Calculated properties

r2SCAN+D3(BJ) gives HfTi2S3Se3 [P3m1] a density of 5.184 g/cm³, a mean distance to the nearest neighbour of 2.502 Å, a lattice constant a of 3.556 Å, a lattice constant c of 17.77 Å and a mean distance from the Ti site to its 6 nearest neighbours of 2.501 Å. r2SCAN+rVV10 gives ScTiRe4 [F-43m] a volume of 16.5 Å³/atom. r²SCAN gives Rb2TeBr4 [I4/mmm] an electron effective mass of 0.67 m_e. HSE06 predicts that Ta3VC2Si2 [Pm] has a calculated band gap of 0.00 eV. HSE03 gives PdNi2Zn [P4/mmm] a volume of 13.2 Å³/atom. PBE0 predicts that HfTiSi2S8 [I-4m2] has a calculated smallest direct gap of 2.730 eV. B1WC gives RbScZnBr6 [P312] a calculated band gap of 4.13 eV. SCAN0 gives LiTaTe2 [P63/mmc] a volume of 22.0 Å³/atom. Measurements on unstrained Ba2LaRuO6 (P-1) find an ordered moment of 1.96 μB (powder, for Ru, neutron diffraction). mBJ gives Ba2LaRuO6 [R-3] (+2% uniaxial strain along [0001]) (remark: not the ground state) a largest spin moment on one atom of 2.116 μB. In the lab, Rh (Fm-3m) shows a plasma energy of 5.19 eV (from infrared Drude fit, optical), a plasma energy of 4.16 eV (from infrared Drude fit, optical) and a product of resistivity and mean free path of 4.5 10⁻¹⁶ Ω m² (film, by Fuchs' model, Fuchs-Sondheimer fit of resistivity against thickness). r2SCAN+rVV10 predicts that hcp metallic rhodium [P6_3/mmc] has a density of states within about 0.2 eV of the Fermi level of 1.608 states/eV per atom, a Drude plasma energy (mean over directions) of 8.542 eV, a Drude plasma energy (in the basal plane) of 8.010 eV, a Drude plasma energy (along c) of 9.517 eV, a resistivity times mean free path, ρλ (mean over directions) of 3.671 10⁻¹⁶ Ω m² and a resistivity times mean free path, ρλ (in the basal plane) of 4.508 10⁻¹⁶ Ω m². HSE06 gives K2LaYO4 [P2/m] a calculated band gap of 5.08 eV. PBEsol gives YScPdCu [Amm2] a Poisson's ratio (Hill average) of 0.363, a longitudinal speed of sound in a polycrystal of 4.398 km/s, a transverse speed of sound in a polycrystal of 2.040 km/s and an elastic Debye temperature of 254.3 K.